crystal	space group	system	functional	remark	result	lab value
SnAuAg4Sb2	P-4m2, No. 115	-	PBEsol	-	ρ_calc 10.32 g cm⁻³; avg. NN distance r_NN 2.956 Å; unit cell dimension a 4.248 Å; unit cell dimension c 8.831 Å; average Au-site bond length (12 nearest neighbors) 2.985 Å	-
Hg2Cs2S3	C2/m, No. 12	-	HSE06	-	ρ_calc 5.539 g cm⁻³; avg. NN distance r_NN 2.770 Å; unit cell dimension a 14.59 Å; b-axis length 4.312 Å; unit cell dimension c 8.924 Å; β (conventional cell) 125.4 deg	-
Pd5Eu	F-43m, No. 216	-	PBEsol	-	ρ_calc 11.11 g cm⁻³; avg. NN distance r_NN 2.769 Å; unit cell dimension a 7.423 Å; average Eu-site bond length (16 nearest neighbors) 3.112 Å	-
ZnCoNbSc	P4mm, No. 99	-	r2SCAN	doubtful: the cells may be in different spin or electronic states, so their differences needn't come from the stated change	ρ_calc 6.901 g cm⁻³; avg. NN distance r_NN 2.678 Å; unit cell dimension a 3.103 Å; unit cell dimension c 6.551 Å; average Nb-site bond length (13 nearest neighbors) 2.841 Å	-
NaLiV2S4	P-3m1	-	HSE06	-	ρ_calc 3.589 g cm⁻³; avg. NN distance r_NN 2.432 Å; unit cell dimension a 3.235 Å; unit cell dimension c 13.28 Å; average V-site bond length (6 nearest neighbors) 2.359 Å	-
Pd2Ti5	I4/mmm, No. 139	-	r2SCAN	-	ρ_calc 6.551 g cm⁻³; avg. NN distance r_NN 2.693 Å; unit cell dimension a 3.341 Å; unit cell dimension c 20.53 Å; average Ti-site bond length (first coordination sphere) 2.944 Å	-
YGa2B2N5	R3m, No. 160	-	r2SCAN	-	ρ_calc 5.149 g cm⁻³; avg. NN distance r_NN 1.748 Å; unit cell dimension a 3.060 Å; unit cell dimension c 38.19 Å; average Y-site bond length (4 nearest neighbors) 2.146 Å	-
NaCl-type ZnS	-	-	HSE06	-	ρ_calc 4.956 g cm⁻³; avg. NN distance r_NN 2.537 Å; unit cell dimension a 5.074 Å; minimum Zn–neighbor distance d_min 2.537 Å	ZnS (phase not stated): density = 4.08 g/cm³ (CVD material)
PbCoGdSi2	C2, No. 5	-	PBEsol	-	ρ_calc 8.552 g cm⁻³; avg. NN distance r_NN 2.425 Å	-
hexagonal-diamond Ge	P63/mmc, No. 194	-	r2SCAN	-	ρ_calc 5.286 g cm⁻³; avg. NN distance r_NN 2.452 Å; unit cell dimension a 3.995 Å; unit cell dimension c 6.601 Å; average Ge-site bond length (4 nearest neighbors) 2.456 Å	Ge (P63/mmc): a = 3.986, c = 6.577 Å (nanostructure, synchrotron X-ray diffraction); Ge (α, Fd-3m): density = 5.32 g/cm³
Nb3TaB4	Pm-3m, No. 221	uniaxial [110] strain of +0.8%	r2SCAN	-	ρ_calc 8.533 g cm⁻³; avg. NN distance r_NN 2.299 Å; shortest B–X distance (X in the first shell) 2.299 Å; longest B bond length in the first coordination shell 2.307 Å; avg. transverse strain ε_T -0.201 %	-
HgAsSb	P3m1, No. 156	-	PBEsol	-	ρ_calc 8.899 g cm⁻³; avg. NN distance r_NN 2.820 Å; unit cell dimension a 3.969 Å; unit cell dimension c 5.434 Å; average Sb-site bond length (3 nearest neighbors) 2.762 Å	-
Al5Ga3N8	Pm, No. 6	ordering with Pm symmetry, 58% of pairs unlike	r2SCAN	-	ρ_calc 4.394 g cm⁻³; avg. NN distance r_NN 1.897 Å; unit cell dimension a 5.067 Å; b-axis length 6.270 Å; unit cell dimension c 5.426 Å; β (conventional cell) 90.03 deg	-
CuNaC2	P4/mmm, No. 123	-	HSE06	-	ρ_calc 2.584 g cm⁻³; avg. NN distance r_NN 1.772 Å; unit cell dimension a 3.785 Å; unit cell dimension c 4.959 Å; average Na-site bond length (8 nearest neighbors) 2.747 Å	a = 3.766 Å (X-ray powder diffraction)
Sn2As2Se	R-3m, No. 166	-	r²SCAN+D3(BJ)	-	ρ_calc 6.630 g cm⁻³; avg. NN distance r_NN 2.781 Å; unit cell dimension a 4.006 Å; unit cell dimension c 25.21 Å; average Sn-site bond length (3 nearest neighbors) 2.765 Å	-
Zn9Se8	Fm-3m, No. 225	-	PBEsol	-	ρ_calc 5.327 g cm⁻³; avg. NN distance r_NN 2.505 Å; unit cell dimension a 11.50 Å; average Zn-site bond length (first coordination sphere) 2.695 Å	-
ZnCl2	R-3m	-	rev-vdW-DF2	-	ρ_calc 3.567 g cm⁻³; avg. NN distance r_NN 2.472 Å; unit cell dimension a 3.559 Å; unit cell dimension c 17.35 Å; average Zn-site bond length (6 nearest neighbors) 2.472 Å	ZnCl2 (α, I-42d): density = 2.93 g/cm³
FeVSrP2	I-4m2, No. 119	-	r2SCAN	doubtful	ρ_calc 4.594 g cm⁻³; avg. NN distance r_NN 2.542 Å; unit cell dimension a 3.822 Å; unit cell dimension c 12.69 Å; average V-site bond length (4 nearest neighbors) 2.371 Å	-
Ag3RbF6	Cmmm, No. 65	-	r2SCAN	-	ρ_calc 5.170 g cm⁻³; avg. NN distance r_NN 2.185 Å; unit cell dimension a 8.013 Å; b-axis length 11.77 Å; unit cell dimension c 3.562 Å; average Rb-site bond length (8 nearest neighbors) 2.863 Å	-
HfTa4SSe9	R3m, No. 160	-	r²SCAN+rVV10	-	ρ_calc 8.098 g cm⁻³; avg. NN distance r_NN 2.594 Å; unit cell dimension a 3.477 Å; unit cell dimension c 96.65 Å; average Hf-site bond length (6 nearest neighbors) 2.638 Å	-
Al4RuCo4Ni	P4/mmm	-	PBEsol	-	ρ_calc 7.236 g cm⁻³; avg. NN distance r_NN 2.454 Å; unit cell dimension a 2.871 Å; unit cell dimension c 14.02 Å; average Al-site bond length (14 nearest neighbors) 2.645 Å	-
GaMoNb4	P4/mcc, No. 124	-	r2SCAN	-	ρ_calc 8.370 g cm⁻³; avg. NN distance r_NN 2.680 Å; unit cell dimension a 6.415 Å; unit cell dimension c 5.181 Å; average Nb-site bond length (15 nearest neighbors) 3.122 Å	-
Se2Te	C2	-	r²SCAN+D3(BJ)	-	ρ_calc 5.471 g cm⁻³; avg. NN distance r_NN 2.483 Å; unit cell dimension a 7.635 Å; b-axis length 4.260 Å; unit cell dimension c 5.331 Å; β (conventional cell) 91.16 deg	-
KScC2O6	R-3	-	r2SCAN	-	ρ_calc 2.644 g cm⁻³; avg. NN distance r_NN 1.516 Å; unit cell dimension a 5.052 Å; unit cell dimension c 17.39 Å; average Sc-site bond length (6 nearest neighbors) 2.097 Å	-
Hg5Zn3Se4Te4	P3m1, No. 156	ordering with Cm symmetry, 50% of pairs unlike	r2SCAN	-	ρ_calc 7.031 g cm⁻³; avg. NN distance r_NN 2.592 Å; unit cell dimension a 8.773 Å; unit cell dimension c 7.176 Å	-
Sc2ZnGeN4	I-42m, No. 121	-	PBEsol	-	ρ_calc 4.612 g cm⁻³; avg. NN distance r_NN 1.955 Å; unit cell dimension a 4.712 Å; unit cell dimension c 9.207 Å; average Sc-site bond length (4 nearest neighbors) 2.069 Å	-
PtMoSe4	C2/m	-	rVV10	-	ρ_calc 7.566 g cm⁻³; avg. NN distance r_NN 2.579 Å; unit cell dimension a 12.86 Å; b-axis length 3.592 Å; unit cell dimension c 6.639 Å; β (conventional cell) 119.7 deg	-
PtMoHfS6	P3m1, No. 156	-	r²SCAN+D3(BJ)	-	ρ_calc 6.236 g cm⁻³; avg. NN distance r_NN 2.445 Å; unit cell dimension a 3.478 Å; unit cell dimension c 16.82 Å; average Mo-site bond length (6 nearest neighbors) 2.459 Å	-
SnHg2Pb2Se5	R3m, No. 160	-	PBEsol	-	ρ_calc 8.602 g cm⁻³; avg. NN distance r_NN 2.921 Å; unit cell dimension a 4.203 Å; unit cell dimension c 100.6 Å; average Hg-site bond length (6 nearest neighbors) 2.881 Å	-
Ga2P2SnO8	P-3, No. 147	-	r²SCAN+rVV10	-	ρ_calc 3.934 g cm⁻³; avg. NN distance r_NN 1.695 Å; unit cell dimension a 4.953 Å; unit cell dimension c 8.903 Å; average Ga-site bond length (10 nearest neighbors) 2.936 Å	-
ZnCdSe2	P3m1, No. 156	-	PBEsol	-	ρ_calc 5.509 g cm⁻³; avg. NN distance r_NN 2.506 Å; unit cell dimension a 4.131 Å; unit cell dimension c 20.54 Å; average Se-site bond length (4 nearest neighbors) 2.545 Å	-
Sn2NiPd3Sb6	R-3, No. 148	-	r2SCAN	-	ρ_calc 8.228 g cm⁻³; avg. NN distance r_NN 2.634 Å; unit cell dimension a 9.183 Å; unit cell dimension c 11.16 Å; average Ni-site bond length (6 nearest neighbors) 2.599 Å	-